Computed values

compound & space group & case & method & remark & result & measured \\
\hline
Li3InGa & - & (11-20) film, about 9 Å thick, with Hg for the outermost In & DFT-PBE & - & WF 3.66 eV & - \\
(110)-oriented Heusler Co$_{2}$FeGe surface & No. 225 & 6.0 Å thick layer & DFT (LDA) & - & electronic density of states near the Fermi level (within about 0.2 eV) 0.779 states/eV per atom; spin polarization near the Fermi level -23.87 %; maximum spin magnetic moment on a single atom 2.898 μB & - \\
Al$_{2}$NP & No. 156 & neutral P vacancy (V$_\text{P}$), -2% biaxial strain in the (0001) plane of the ordered structure, 36-atom supercell, referenced to the pure elements & LAK & doubtful: it includes the strain energy of another functional's geometry & ΔE$_{f}$ 0.82 eV & - \\
InAlO3 & P63/mmc & (10-10) surface, 5.6 Å film & PBEsol+D3 & - & E$_{vac}$ − E$_{CBM}$ 4.60 eV & - \\
B$_{3}$N$_{2}$P & No. 8 & neutral B vacancy (V$_\text{B}$) (site 1 of 6), 36-atom supercell, referenced to the pure elements & MACE-MPA-0 (machine-learned potential) & doubtful: it relaxed to a cell whose proportions differ from the given one's by over 8% & ΔE$_{f}$ -0.32 eV & - \\
Ba3Al2Si2 & Immm & (100) surface, 6.4 Å film & r2SCAN+rVV10 & - & WF 2.66 eV & - \\
FeSi-type OsSi & P213 & - & PW91 & - & calculated E$_{g}$ (direct) 0.579 eV & band gap = 0.34 eV (cubic FeSi type, 300 K) \\
(100)-oriented NiFe surface & No. 12 & 12.4 Å thick layer & DFT (r2SCAN) & - & electronic density of states near the Fermi level (within about 0.2 eV) 0.845 states/eV per atom; spin polarization near the Fermi level -63.40 %; maximum spin magnetic moment on a single atom 3.107 μB & - \\
(100)-oriented CaMgH$_{4}$ surface & No. 11 & 11.5 Å thick layer & DFT-PBE & - & valence band maximum below the vacuum level 5.80 eV & - \\
InAl5P6 & P3m1 & neutral P vacancy (site 2 of 6), 48-atom cell & PBE+D3(BJ) & doubtful: the moment doesn't fit the electron count, so bands are partly filled on this k-mesh & total spin magnetic moment of the cell 0.556 μB; maximum spin magnetic moment on a single atom 0.098 μB & - \\
HfZrN2 & P4/mmm & (110) surface, 9.0 Å film & PW91 & - & electronic density of states near the Fermi level (within about 0.2 eV) 0.416 states/eV per atom & - \\
(010)-oriented W$_{3}$Mo surface & No. 65 & 4.5 Å thick layer & WC & - & WF 4.80 eV & - \\
Bi$_{2}$Te$_{2}$Se & - & neutral Bi antisite on the Te site (Bi$_\text{Te}$) in a sheet, supercell of 35 atoms & revPBE & doubtful: the moment doesn't fit the electron count, so bands are partly filled on this k-mesh & total spin magnetic moment of the cell 0.833 μB; maximum spin magnetic moment on a single atom 0.192 μB & - \\
Al$_2$GaInS$_6$ & Cm & - & DFT-PBE & - & calculated bandgap energy 1.52 eV & - \\
NbW2Mo3 & C2/m & (100) surface, 19.0 Å film & DFT (r2SCAN) & - & WF 4.08 eV & - \\
(100)-oriented NbWCr$_{2}$N$_{2}$ surface & No. 129 & 7.5 Å thick layer & DFT-PBE & doubtful & surface energy per unit area 2.95 J m⁻² & - \\
MgAl$_{2}$TiN$_{4}$ & No. 187 & - & DFT-PBE & - & largest normal-mode wavenumber at the simulation cell's Brillouin-zone center 767.0 1/cm & - \\
In3PAsSb & Imm2 & (100) surface, 8.6 Å film & hybrid DFT (HSE06) & - & calculated E$_{g}$ (direct) 1.403 eV & - \\
GaN (gallium(III) nitride) & - & (001)-oriented film, roughly 8 angstroms thick & DFT-PBE & - & calculated bandgap energy 0.39 eV & - \\
CsLi3S2 & P-3m1 & - & DFT (LDA) & doubtful: it includes the strain energy of another functional's geometry & formation energy -1.10 eV per atom & - \\
(111)-oriented body-centered cubic molybdenum surface & - & 4.5 Å thick layer & DFT (LDA) & - & calculated bandgap energy 0.00 eV & bulk Mo (Im-3m): band gap = 0 eV (a metal, no gap) \\
GeC (germanium carbide) & No. 187 & neutral Ge self-interstitial (Ge$_\text{i}$), supercell of 36 atoms & DFT (LDA) & - & calculated occupied-unoccupied gap 0.102 eV & - \\
(11$\bar{2}$0)-oriented WC-type niobium mononitride surface & - & 10.4 Å thick layer & PET-MAD-S 1.6 (machine-learned potential) & - & surface energy per unit area 3.30 J m⁻² & - \\
(11$\bar{2}$0)-oriented FeCoSi$_{4}$ surface & No. 166 & 7.6 Å thick layer & DFT (r2SCAN) & doubtful & WF 4.89 eV & - \\
(110)-oriented RuNiCu surface & No. 107 & 3.7 Å thick layer & DFT-PBE & - & mean nearest-neighbour (NN) spacing 2.413 Å; film thickness (nucleus to nucleus) 1.896 Å; min. internuclear distance 2.343 Å & - \\
(110)-oriented AgCuAl$_{2}$ surface & No. 99 & 4.0 Å thick layer & DFT (LDA) & - & WF 4.59 eV & - \\
Ba$_{3}$HfPb$_{2}$O$_{9}$ & No. 123 & neutral Hf antisite on the Ba site (Hf$_\text{Ba}$) (site 2 of 2), 30-atom supercell, referenced to the pure elements & DFT-PBE & - & ΔE$_{f}$ 3.85 eV & - \\
(010)-oriented Sn$_{2}$PbSi surface & No. 11 & 6.7 Å thick layer & DFT (r2SCAN) & - & WF 4.62 eV & - \\
KCrS2 & R-3m & (11-20) surface, 7.2 Å film & DFT-PBE & - & valence band maximum below the vacuum level 3.11 eV & - \\
VSiC$_{2}$ & No. 156 & Ga replacing Si (Ga$_\text{Si}$), substitution level 1/9 & DFT-PBE & doubtful & total spin magnetic moment of the cell 5.201 μB & - \\
orthorhombic germanium monosulfide & - & 2D sheet, layer number N = 1 & rev-vdW-DF2 & - & E$_{vac}$ − E$_{CBM}$ 3.57 eV & GeS (Pnma): electron affinity = 4.11 eV (photoemission ionisation energy minus band gap) \\
Na2CuF4 & P21/c & neutral F vacancy (3-fold site), 28-atom cell & DFT-PBEsol & - & total spin magnetic moment of the cell 3 μB; maximum spin magnetic moment on a single atom 0.639 μB & - \\